Calculated properties

[r2SCAN+rVV10] K6YZr4Se10 (space group P-1, No. 2): magnetic moment per atom = 0.00 μB per atom
[r2SCAN+rVV10] KSrCa3Co8GaGe7 (space group P4/nmm, No. 129) (remark: the magnetic order is undecided): magnetic moment per atom = 0.00 μB per atom
[r2SCAN] K8Zn4Ge4O15 (space group P21, No. 4): calculated E_gap = 3.27 eV
[HSE06] TeSO5 (space group P-1, No. 2): calculated E_gap = 4.95 eV
[r2SCAN] Ti16Ru15Sb (space group Fm-3m, No. 225), (110) facet: surface formation energy = 2.47 J/m²
[HSEsol] SrTh3CN3 (space group Pm-3m, No. 221): volume = 17.6 Å³/atom
[r2SCAN] AcInO3 (space group Pnma, No. 62), (121) facet: surface formation energy = 1.15 J/m²
[r2SCAN] NaBa4B3N6 (space group Im-3m, No. 229), (110) facet (remark: may be polar): surface formation energy = 1.00 J/m²
[r2SCAN] CaNiO3 (space group Pnma, No. 62): volume = 10.1 Å³/atom
[RPBE] Fe4BP2 (space group I4/mcm), compare: mixture: RPBE equilibrium volume = 10.98 Å³/atom, energy of formation E_f at the RPBE level = -0.298 eV per atom, largest atomic magnetic moment calculated with the RPBE functional = 1.56 μ_B
[r2SCAN+rVV10] Tl3SbS3 (space group R3m), (21-31) surface: surface formation energy = 0.37 J/m²
[r2SCAN+rVV10] Cs2Be17FeHf18Te18 (space group C2, No. 5): density = 7.11 g/cm^3, ΔE vs. competing phases = 38 meV atom⁻¹, cohesive energy E_c = 4.90 eV per atom, DOS at the Fermi level = 0.25 per eV per atom
[r2SCAN] Ca6Nb10C15 (space group Im-3m): magnetic moment per atom = 0.03 μB per atom
[r2SCAN] Ba4IrO6 (space group R-3c, No. 167): E_form of the lowest-energy stoichiometric antisite pair = 1.60 eV
[r2SCAN] MgRuSi (space group Fdd2, No. 43): density = 6.11 g/cm^3, ΔE vs. competing phases = 185 meV atom⁻¹, cohesive energy E_c = 4.56 eV per atom
[r2SCAN+rVV10] GaRhSe3 (space group R3m, No. 160): magnetic moment per atom = 0.00 μB per atom
[G0W0@r2SCAN (with r2SCAN's spin-orbit coupling added)] Zn2SnSiAs4 (space group I-4, No. 82): calculated direct QP gap (G₀W₀+SOC) = 1.39 eV, calculated G₀W₀+SOC gap difference E_g(direct) − E_g(fundamental) = 0.00 eV
[r2SCAN] Ni3Ga2GeSi3 (space group Pmmn, No. 59): shear modulus = 63 GPa, modulus of elasticity = 164 GPa
[r2SCAN] CdTe: volume = 35.2 Å³/atom [experiment: volume 34.01 Å³/atom (diffraction)]
[r2SCAN] Ga15PbSnSb15 (space group Cm, No. 8), gap: own, wavelength: 589, thickness: 500: calculated energy of the absorption threshold above the fundamental gap = 0.22 eV, calculated Kane energy at the minimum direct band gap = 10.97 eV, refractive index at 589 nm = 4.55, birefringence at a wavelength of 589 nm = 0.061
[r2SCAN] Hf8Ti24CuC20S16 (space group R3m): magnetic moment per atom = 0.00 μB per atom
[HSE06] CaCdO2 (space group I41/amd): calculated E_gap = 2.53 eV [experiment: Cd0.5Ca0.5O (alloy, Fm-3m): optical gap 2.83 eV]
[HSE06] LiYO2 (space group P63/mmc, No. 194): calculated E_gap = 4.89 eV
[r2SCAN, against HSE06's band edges] Sr3(BO3)P (space group P63/mmc, No. 194), N substitutional on O: depth of the impurity acceptor level above the top of the valence band = 1.01 eV, depth ΔE of the deepest defect level from the closer of E_c and E_v = 1.01 eV